Simulation summary

* niobium vanadium nitride Nb₄VN₅ in #139: PBE lattice parameter a 3.078 angstrom, unit-cell parameter c 22.13 angstrom, crystal density 7.800 g/cm3, nearest-neighbor distance averaged over all atoms 2.147 angstrom
* scandium aluminum nitride ScAlN₂ in #166, ε_biax = +1% in the (0001) plane: LDA lattice parameter a 3.032 angstrom, unit-cell parameter c 29.24 angstrom, crystal density 4.278 g/cm3, nearest-neighbor distance averaged over all atoms 2.118 angstrom, shortest N nearest-neighbour distance 2.074 angstrom, d_max from N to its first coordination shell 2.184 angstrom
* TiNbSi4 in Pmma, -1.5% biaxial strain in the (001) plane: r2SCAN lattice parameter a 3.520 angstrom, lattice parameter b 3.478 angstrom, unit-cell parameter c 13.98 angstrom, crystal density 4.912 g/cm3, nearest-neighbor distance averaged over all atoms 2.473 angstrom, shortest Si nearest-neighbour distance 2.365 angstrom
* CaCl2-type platinum dioxide, ε_biax = +2.4% in the (001) plane: PBE lattice parameter a 4.655 angstrom, lattice parameter b 4.705 angstrom, unit-cell parameter c 3.131 angstrom, crystal density 11.00 g/cm3, nearest-neighbor distance averaged over all atoms 2.042 angstrom, shortest Pt nearest-neighbour distance 2.042 angstrom; vs experimental value: PtO2 (Pnnm): a = 4.484, b = 4.539, c = 3.136 Å (experimental value quoted from Range et al. 1987, on the paper's own axes); unstrained PtO2 (P-3m1): density = 10.2 g/cm³
* As3 Ga4 P1 in #160: PBE lattice parameter a 4.022 angstrom, unit-cell parameter c 39.42 angstrom, crystal density 4.821 g/cm3, nearest-neighbor distance averaged over all atoms 2.447 angstrom
* indium gallium aluminum nitride In₂GaAlN₄ in #156: PBE lattice parameter a 3.370 angstrom, unit-cell parameter c 11.05 angstrom, crystal density 5.841 g/cm3, nearest-neighbor distance averaged over all atoms 2.008 angstrom
* hafnium zirconium titanium sulfide HfZrTi₂S₈ in #156, ε_biax = +4.5% in the (0001) plane: PBE+D3(BJ) lattice parameter a 3.661 angstrom, unit-cell parameter c 22.00 angstrom, crystal density 4.043 g/cm3, nearest-neighbor distance averaged over all atoms 2.518 angstrom, shortest S nearest-neighbour distance 2.479 angstrom, d_max from S to its first coordination shell 2.561 angstrom
* Ir4 Mo2 Nb1 Si4 Ta1 in #6, ε_biax = -1.6% in the (001) plane: PBEsol lattice parameter a 6.204 angstrom, lattice parameter b 3.737 angstrom, unit-cell parameter c 7.270 angstrom, crystal density 13.27 g/cm3, nearest-neighbor distance averaged over all atoms 2.440 angstrom, shortest Nb nearest-neighbour distance 2.623 angstrom
* Au4 F1 N1 in #215, under 10 GPa pressure: PBEsol (remark: doubtful) lattice parameter a 4.673 angstrom, nearest-neighbor distance averaged over all atoms 1.971 angstrom, shortest Au nearest-neighbour distance 1.945 angstrom
* lithium iron zinc arsenide LiFe₂ZnAs₂ in #51: PBEsol lattice parameter a 5.433 angstrom, lattice parameter b 5.432 angstrom, unit-cell parameter c 5.670 angstrom, crystal density 6.626 g/cm3, nearest-neighbor distance averaged over all atoms 2.400 angstrom, shortest As nearest-neighbour distance 2.329 angstrom
* Bi8Te9 in R-3m, +0.75% biaxial strain in the (0001) plane: PBE+D3(BJ) lattice parameter a 4.444 angstrom, unit-cell parameter c 101.2 angstrom, crystal density 8.118 g/cm3, nearest-neighbor distance averaged over all atoms 3.109 angstrom, shortest Bi nearest-neighbour distance 3.064 angstrom, d_max from Bi to its first coordination shell 3.257 angstrom; vs experimental value: unstrained Bi8Te9 (R-3m): a = 4.41, c = 103 Å (diffraction)
* chalcostibite copper antimony disulfide in #62, ε_biax = +0.8% in the (001) plane: PBE lattice parameter a 6.183 angstrom, lattice parameter b 3.864 angstrom, unit-cell parameter c 14.39 angstrom, crystal density 4.819 g/cm3, nearest-neighbor distance averaged over all atoms 2.358 angstrom, shortest S nearest-neighbour distance 2.304 angstrom; vs experimental value: CuSbS2 (Pnma): a = 6.016, b = 3.797, c = 14.499 Å (powder XRD, on the paper's own axes); unstrained CuSbS2 (orthorhombic, Pnma): density = 4.98 g/cm³
* Ga6PAs2Sb3 in Pm, +0.75% uniaxial strain along [001]: PBE lattice parameter a 5.901 angstrom, lattice parameter b 4.204 angstrom, unit-cell parameter c 12.74 angstrom, crystal density 5.069 g/cm3, nearest-neighbor distance averaged over all atoms 2.516 angstrom, shortest As nearest-neighbour distance 2.482 angstrom
* bismuth oxybromide in #62, ε_biax = +1.5% in the (001) plane: r2SCAN lattice parameter a 7.510 angstrom, lattice parameter b 3.972 angstrom, unit-cell parameter c 9.220 angstrom, crystal density 7.364 g/cm3, nearest-neighbor distance averaged over all atoms 2.454 angstrom, shortest Bi nearest-neighbour distance 2.146 angstrom; vs experimental value: unstrained BiOBr (tetragonal, P4/nmm): density = 8.08 g/cm³ (298 K)
* KScCuO3 in Imm2: PBEsol lattice parameter a 3.207 angstrom, lattice parameter b 3.894 angstrom, unit-cell parameter c 11.62 angstrom, crystal density 4.475 g/cm3, nearest-neighbor distance averaged over all atoms 1.988 angstrom
* Hf2Cr3Ir in P63/mmc: PBE lattice parameter a 4.952 angstrom, unit-cell parameter c 8.593 angstrom
* HMnO2 in P21/c: LDA lattice parameter a 5.037 angstrom, lattice parameter b 4.724 angstrom, unit-cell parameter c 5.038 angstrom, crystal density 5.332 g/cm3, nearest-neighbor distance averaged over all atoms 1.370 angstrom, β angle of the conventional unit cell 113.9 degrees; vs experimental value: HMnO2 (manganite (γ), P21/c): density = 4.3 g/cm³
* YIn2AlN4 in I4/mmm, at 8 GPa: PBE lattice parameter a 4.650 angstrom, unit-cell parameter c 8.865 angstrom, crystal density 6.957 g/cm3, nearest-neighbor distance averaged over all atoms 2.141 angstrom, shortest Y nearest-neighbour distance 2.325 angstrom, d_max from Y to its first coordination shell 2.452 angstrom
* In2SbBi in P4mm, +2.4% biaxial strain in the (110) plane: PBE+D3(BJ) lattice parameter a 4.897 angstrom, unit-cell parameter c 4.895 angstrom, crystal density 7.935 g/cm3, nearest-neighbor distance averaged over all atoms 3.081 angstrom, shortest In nearest-neighbour distance 3.067 angstrom, d_max from In to its first coordination shell 3.910 angstrom
* intermetallic Th₃Al₂ in #127, ε_biax = -1.5% in the (001) plane: r2SCAN lattice parameter a 8.466 angstrom, unit-cell parameter c 3.813 angstrom, crystal density 9.114 g/cm3, nearest-neighbor distance averaged over all atoms 3.010 angstrom, shortest Th nearest-neighbour distance 3.118 angstrom, d_max from Th to its first coordination shell 3.813 angstrom; vs experimental value: unstrained Th3Al2 (tetragonal, P4/mbm): density = 9.02 g/cm³ (powder, X-ray density); unstrained Th3Al2 (tetragonal, P4/mbm): a = 8.13, c = 4.22 Å (X-ray diffraction)
* strontium lead ruthenium oxide SrPbRu₂O₆ in #121, ε_biax = +0.5% in the (001) plane: PBE lattice parameter a 5.596 angstrom, unit-cell parameter c 8.035 angstrom, crystal density 7.826 g/cm3, nearest-neighbor distance averaged over all atoms 2.123 angstrom, shortest Sr nearest-neighbour distance 2.576 angstrom, d_max from Sr to its first coordination shell 2.798 angstrom
* sodium silver chloride Na₄AgCl₅ in #71, uniaxial strain ∥ [010]: -1%: PBE lattice parameter a 4.032 angstrom, lattice parameter b 5.607 angstrom, unit-cell parameter c 20.03 angstrom, crystal density 2.766 g/cm3, nearest-neighbor distance averaged over all atoms 2.803 angstrom, shortest Na nearest-neighbour distance 2.803 angstrom
* indium aluminum phosphide InAlP₂ in #8: PBEsol lattice parameter a 14.85 angstrom, lattice parameter b 4.001 angstrom, unit-cell parameter c 6.924 angstrom, crystal density 3.716 g/cm3, nearest-neighbor distance averaged over all atoms 2.411 angstrom, β angle of the conventional unit cell 117.7 degrees
* tin germanide Sn₅Ge in #22: PBEsol lattice parameter a 3.114 angstrom, lattice parameter b 8.060 angstrom, unit-cell parameter c 24.32 angstrom, crystal density 7.249 g/cm3, nearest-neighbor distance averaged over all atoms 2.925 angstrom, shortest Ge nearest-neighbour distance 2.841 angstrom